Zn$_{2}$HgCdTe$_{4}$ [R3m], +0.75% biaxial strain parallel to (0001) / Stillinger-Weber (force field) / volume 31 A^3/atom
Zn$_{5}$Se$_{2}$Te$_{3}$ [R3m], +1% biaxial strain parallel to (10$\bar{1}$0) / GGA-PBE / calculated electronic band gap 0.4 eV
W2Re [Fmmm], +1% biaxial strain in the (001) plane / LDA / average DOS within approximately ±0.2 eV of the Fermi level 0.784 states/eV per atom / Fermi-surface average of v$_{F}$ 6.623 10⁵ m/s
zinc blende ZnO, +1% biaxial strain parallel to (111) / RPBE / minimum optical phonon frequency ω$_{min}$ at the Γ point (imaginary modes negative) 332.2 cm^-1
TiSi2-type Al$_{2}$Ru, -1% strain applied along the [100] axis / r²SCAN / volume 14 A^3/atom
VScC$_{2}$ [R$\bar{3}$m] / PET-OMat-S (machine-learned potential) / elastic stiffness constant C$_{44}$ 173.2 GPa / polycrystalline Poisson's ratio ν (Hill average) 0.219 / longitudinal acoustic velocity (polycrystalline average) 9.490 km/s / S-wave velocity of the polycrystalline material 5.691 km/s / θ$_{D}$ from the mean sound velocity 854.5 K
Al3InN4 [C2/m] / GGA-PBE / crystallographic density D$_{x}$ 5.414 g cm⁻³ / mean nearest-neighbor separation 2.048 Å / lattice parameter along the a axis 9.959 Å / b-axis lattice constant 2.988 Å / unit-cell parameter c 5.267 Å / angle β between the conventional lattice vectors a and c 99.76 degrees
GaAlPAs [C2] / GGA-PBEsol / formation enthalpy -0.4 eV per atom
NbPb$_{2}$AlO$_{6}$ [Pmm2] / r²SCAN / crystallographic density D$_{x}$ 8.504 g cm⁻³ / mean nearest-neighbor separation 2.032 Å / lattice parameter along the a axis 3.933 Å / b-axis lattice constant 7.817 Å / unit-cell parameter c 4.003 Å / Al-site bond length averaged over the 6 nearest neighbours 1.966 Å
alpha-Sn [Fd-3m] / GGA-PBE / volume 37 A^3/atom; vs expt.: volume 34.19 Å³/atom (diffraction)
β-strontium disilicide [I4$_{1}$/amd], -2.4% strain applied along the [001] axis / CHGNet 0.3.0 (machine-learned potential) / volume 23 A^3/atom; vs expt.: unstrained SrSi2 (I41/amd): volume 22.63 Å³/atom (diffraction)
2H-carborundum, +2.4% biaxial strain parallel to (10$\bar{1}$0) / GFN1-xTB (tight binding) / electron effective mass 0.57 m0; vs expt.: unstrained SiC (α, wurtzite, P63mc): electron mass 0.6 m_e
MoHfN$_{2}$ [P$\bar{3}$m1] / r²SCAN (remark: doubtful) / Fermi-surface average of v$_{F}$ 3.637 10⁵ m/s
Ti$_{3}$ZrO$_{8}$ [C222] / HSE / calculated electronic band gap 3.7 eV
Li$_{6}$CSe [P$\bar{6}$m2] / PET-OMat-S (machine-learned potential) / formation enthalpy -0.3 eV per atom
lanthanum gallium oxide (LaGaO$_{3}$) [Imma], -0.75% strain applied along the [001] axis / PBE+D3 / directional harmonic mean hole mass ⟨1/m$_{h}$*⟩⁻¹ 1.464 m0 / strain energy 0.539 meV/atom / uniaxial stress (tension positive) -1.893 GPa
SnZnLi$_{2}$Se$_{4}$ [I$\bar{4}$] / HSE / calculated direct band gap 2.427 eV; vs expt.: SnZnLi2Se4 (monoclinic, Pc): band gap 1.87 eV
hafnium zirconate (HfZrO$_{4}$) [Pc], +0.75% biaxial strain parallel to (100) / GGA-PBE / volume 12 A^3/atom
Ga2AlP3 [Cm] / AM05 / directional harmonic mean hole mass ⟨1/m$_{h}$*⟩⁻¹ 0.296 m0
Sr$_{2}$AsH [P4/mmm], -2% biaxial strain parallel to (001) / LDA / volume 24 A^3/atom
SnWS$_{4}$ [P$\bar{6}$m2] / SevenNet-l3i5+D3(BJ) (machine-learned potential) / volume 19 A^3/atom
TaScBa$_{2}$O$_{6}$ [Pmm2], +3% strain applied along the [100] axis / MACE-MPA-0 (machine-learned potential) / strain energy 8.945 meV/atom / uniaxial stress (tension positive) 6.345 GPa
LaSb$_{2}$FeO$_{6}$ [R3], pressure: 5 GPa / GGA-PBEsol / volume 13 A^3/atom
WNb [I4$_{1}$/amd] / GGA-PBE / volume 17 A^3/atom